First-principles data

Within PBE+D3(BJ), Cd2Mg6S5Se3 (space group #156) (under biaxial strain of +1.5% in the (0001) plane) is found to have a calculated band-gap energy of 1.46 eV. Within MACE-MPA-0 (machine-learned potential), Mg2SnHfO6 (space group R3) is found to have an E_form of -2.76 eV per atom. Within PBEsol, Nb2RuCu (space group #123) ([001] axis strained uniaxially by -2%) is found to have a mean density of states in a window of roughly ±0.2 eV centred on EF of 0.799 states/eV per atom, an average Fermi velocity of 3.062 10⁵ m/s, an E_strained − E_unstrained of 1.947 meV/atom and a σ_uniaxial (tensile > 0) of -2.113 GPa. ordered Zr0.5Ti0.5N (space group #12) ([001] axis strained uniaxially by -1.5%) was studied in PBEsol, where its mean density of states in a window of roughly ±0.4 eV centred on EF equals 0.377 states/eV per atom, its E_strained − E_unstrained equals 2.959 meV/atom and its σ_uniaxial (tensile > 0) equals -5.916 GPa. Within optB88-vdW, HfMoN2 (space group #164) ([1-100] axis strained uniaxially by +2.25%) is found to have a calculated band-gap energy of 0.00 eV. wurtzite ZnSe (space group #186) was studied in RPBE+U, where its static dielectric constant ε0 equals 10.0. As measured, ZnSe (zincblende, F-43m) has a static permittivity of 9.2. Within PBEsol, TiWC (space group #156) is found to have a lattice constant a of 2.983 Å, a cell length c of 4.792 Å, a density of 10.96 g/cc and a mean NN distance of 2.104 Å. Within PBEsol+D3, GeAs2S2Te2 (space group #8) (under 6 GPa pressure) is found to have a calculated band-gap energy of 0.00 eV. Within MEAM (force field), rock-salt TiN (space group Fm-3m) (-1.5% biaxial strain in the (001) plane) is found to have a volume of 9.4 Å^3/atom. When unstrained TiN (Fm-3m) is measured, the volume is 9.51 Å³/atom (diffraction). SiGe (space group P63mc) (-3% biaxial strain in the (0001) plane) was studied in PBEsol, where its lattice constant a equals 3.802 Å, its cell length c equals 13.03 Å, its density equals 4.100 g/cc, its mean NN distance equals 2.357 Å, its smallest first-neighbour distance of silicon equals 2.334 Å and its distance from Si to its farthest first-shell neighbor equals 2.410 Å. B4 ZnO ([1-100] axis strained uniaxially by +0.8%) was studied in r2SCAN+D3(BJ)-ATM, where its volume equals 11.8 Å^3/atom. Experimentally, unstrained ZnO (P63mc) has a volume of 11.90 Å³/atom (298 K, diffraction). Within r2SCAN, LuVS4 (space group #141) (-3% strain along the [110] axis, no transverse cell relaxation) is found to have a conduction-band effective mass of 0.59 mₑ. FeI2 (space group #164) (under biaxial strain of -1.5% in the (0001) plane) was studied in LDA, where its mean density of states in a window of roughly ±0.4 eV centred on EF equals 1.256 states/eV per atom and its maximum site-projected spin moment equals 3.225 μB. In the lab, unstrained FeI2 (P-3m1) shows an ordered moment of 3.7 μB (for Fe). Li2ZnV2O7 (space group #113) was studied in PBE+U, where its volume equals 15.8 Å^3/atom. SC16 GaAs (under biaxial strain of +3% in the (111) plane) was studied in GFN1-xTB (tight binding), where its E_strained − E_unstrained equals 11.78 meV/atom and its average in-plane stress (tensile positive) equals 2.703 GPa. Within PBE, PbSnO3 (space group #221) (cell parameters taken from PbTiO3) is found to have a bulk modulus B0 of 272 GPa.